First-principles data

At the DFT-r2SCAN level, Al2Tl2SSe3 (space group P3m1) (-3% biaxial strain in the (0001) plane) shows a mean atomic volume of 22.1 Å3/atom.
At the rev-vdW-DF2 level, VTaCSe2 (space group P3m1) shows a mean atomic volume of 16.1 Å3/atom.
At the DFT-PBEsol level, Li2ZnSi (space group F-43m) shows a mean atomic volume of 13.3 Å3/atom. Experiment gives Li2ZnSi (P-3m1) a volume of 16.06 Å³/atom (diffraction).
According to PET-OMAD-S (machine-learned potential), Li2O (space group Fm-3m) has a mean atomic volume of 8.0 Å3/atom. As measured, it has a volume of 8.18 Å³/atom (diffraction).
At the DFT (LDA) level, CaSc2Au3 (space group P4/mmm) shows a mean atomic volume of 19.5 Å3/atom.
At the PET-OMat-S (machine-learned potential) level, lead(IV) sulfide (space group Pnnm) shows a mean atomic volume of 28.8 Å3/atom.
At the DFT-PBEsol level, LuScTa2O8 (space group I-4m2) shows a mean atomic volume of 13.4 Å3/atom.
According to DFT-PBEsol, Ag3NbO4 (space group Imm2) has a mean atomic volume of 16.8 Å3/atom.
According to rVV10, Ti2HgCl4 (space group C2/m) (at 2 GPa) has a mean atomic volume of 22.8 Å3/atom.
At the SevenNet-0 (machine-learned potential) level, Ti2PtIrCu2Al2 (space group P-4m2) (remark: doubtful: it relaxed to a cell whose proportions differ from the given one's by over 8%) shows a mean atomic volume of 14.2 Å3/atom.
At the DFT (LDA) level, Y2ZrN3 (space group P-3m1) (at 8 GPa) shows a mean atomic volume of 12.6 Å3/atom.
According to DFT-HSE06, EuY2O4I (space group P4/mmm) has a mean atomic volume of 18.4 Å3/atom.
According to DFT-PBEsol, TiCo4Ge3 (space group I4/mmm) has a mean atomic volume of 11.9 Å3/atom.
According to rVV10, TlGaSSe (space group P6_3mc) has a mean atomic volume of 27.0 Å3/atom.
At the HSE12 level, VFeP (space group P63/mmc) shows a mean atomic volume of 10.9 Å3/atom.
At the DFT-PBEsol level, BaMgAg (space group P4/nmm) shows a mean atomic volume of 30.2 Å3/atom.